When antifluorite Na2S (Fm-3m) is calculated with DFT-PBEsol, the a-axis lattice constant is 6.504 Å. As measured, it has a = 6.539 Å (antifluorite).
When the zinc chromium oxide ZnCr2O4 (Fd-3m) is calculated with AM05, the bulk modulus is 190 GPa. Experiment gives it a bulk modulus of 183.1 GPa (spinel).
When Sr(N3)2 (Fddd) is calculated with r2SCAN+rVV10, the a-axis lattice constant is 6.080 Å, the unit-cell parameter b is 11.550 Å and the c is 11.612 Å. Experiment gives it a = 6.12, b = 11.546, c = 11.826 Å (single crystal, single-crystal X-ray diffraction, on the paper's own axes).
We ran revTPSS on β-K2SO4 and found that its theoretical band gap E_g is 5.63 eV.
When Dy2S3 (Pnma) is calculated with DFT (LDA), the atomic volume is 20.1 Å³/atom. In the lab, Dy2S3 (Pnma) shows a volume of 21.38 Å³/atom (diffraction).
When zircon-type HoPO4 is calculated with rVV10, the atomic volume is 12.1 Å³/atom. In experiments on it, the volume is 11.86 Å³/atom (diffraction).
When Ga2SnGeS6 (Fdd2) (on the r2SCAN+rVV10 structure) is calculated with DD-r2SCANH with spin-orbit coupling, the theoretical smallest direct gap is 2.53 eV.
When calcite-type VBO3 is calculated with BEEF-vdW, the E_f is -2.33 eV atom⁻¹.
We ran DFT (LDA) on Al and found that its a-axis lattice constant is 3.982 Å. As measured, it has a = 4.05 Å (pure aluminum).
When rock-salt PbS (using the r2SCAN-rVV10 relaxed structure) is calculated with r2SCAN0, the theoretical smallest direct gap is 1.52 eV. In the lab, it shows a smallest direct gap of 0.41 eV (rocksalt, 300 K, direct).
When B4C (Cm) is calculated with r2SCANh, the static k value is 7.6. In experiments on B4C (rhombohedral, R-3m), the static permittivity is 10.
When cubic BaZrO3 (Pm-3m) is calculated with DFT-HSE06, the theoretical smallest direct gap is 4.98 eV. When BaZrO3 (Pm-3m) is measured, the smallest direct gap is 5.3 eV (cubic perovskite, Gamma-Gamma).
We ran vdW-DF3-opt2 on monoclinic WO2 (P21/c) and found that its a-axis lattice constant is 5.582 Å, its unit-cell parameter b is 4.917 Å, its c is 5.679 Å and its lattice angle β is 120.65 °. Experimentally, WO2 (P21/c) has a = 5.575, b = 4.9, c = 5.663 Å (polycrystal, powder X-ray diffraction, on the paper's own axes).
We ran DFT-PBE on LuPd3 (Pm-3m) and found that its atomic volume is 17.1 Å³/atom. In experiments on it, the volume is 16.35 Å³/atom (diffraction).
We ran DFT-PBE on monoclinic Ga2S3 (Cc) and found that its atomic volume is 22.9 Å³/atom. Experiment gives it a volume of 21.34 Å³/atom (294 K, diffraction).
When the Ru-In compound RuIn3 (P42/mnm) is calculated with DFT (LDA), the a-axis lattice constant is 6.915 Å and the c is 7.172 Å. As measured, it has a = 7.003, c = 7.247 Å (diffraction).